Within PET-OMAD-S (machine-learned potential), CaMgMo2N6 (P1, no. 1) is found to have a K_0 of 91 GPa.
Within r²SCAN, GeS2 (P42/nmc, no. 137) (under 2 GPa pressure) is found to have an effective mass of electrons of 0.24 m₀.
Hf6Ga2C (P4/mmm) was studied in rev-vdW-DF2, where its calculated band gap E_g equals 0.00 eV.
Within LDA, NbMo2CrN2 (P4mm) (+3% biaxial strain in the (001) plane) is found to have an average DOS within approximately ±0.2 eV of the Fermi level of 0.480 states/eV per atom, a spin polarization ratio near the Fermi energy of 4.23 %, a largest single-site spin moment (m_max) of 2.019 Bohr magnetons, a MCA energy (positive for easy-axis anisotropy) of 0.053 meV per atom, a magnetocrystalline anisotropy energy density (positive for an easy axis) of 0.706 MJ/m³ and an orbital part of the moment on the most strongly magnetic element of -0.063 Bohr magnetons.
Within r2SCAN+rVV10, FeV6W (Amm2, no. 38) (+0.5% (001) biaxial strain) is found to have a calculated band gap E_g of 0.00 eV.
fct CoPt (magnetic configuration: parallel) was studied in AM05, where its volume equals 12.8 Å3/atom. Experiment gives CoPt (P4/mmm) a volume of 13.34 Å³/atom (diffraction).
Within r²SCAN, Ca4CuO5 (I4/m, no. 87) is found to have a volume of 13.0 Å3/atom.
Within HSE06, TaZn3 (P-6m2) is found to have a calculated band gap E_g of 0.00 eV.
Within r2SCAN+SOC, ClCs3F5Rh (Cm, no. 8) (constrained to the Rb3RhClF5 lattice) (remark: doubtful) is found to have an effective mass of electrons of 3.47 m₀.
SSe5Sn2V (Cm, no. 8) was studied in HSEsol, where its total magnetic moment per atom equals 0.11 μB/atom.
Within LDA, S5Se2TeZr4 (P3m1, no. 156) (remark: doubtful: it includes the strain energy of another functional's geometry) is found to have a formation enthalpy of -1.41 eV per atom.
Ag2PtZn2 (Cm, no. 8) was studied in AM05 (remark: doubtful: it includes the strain energy of another functional's geometry), where its formation enthalpy equals -0.18 eV per atom.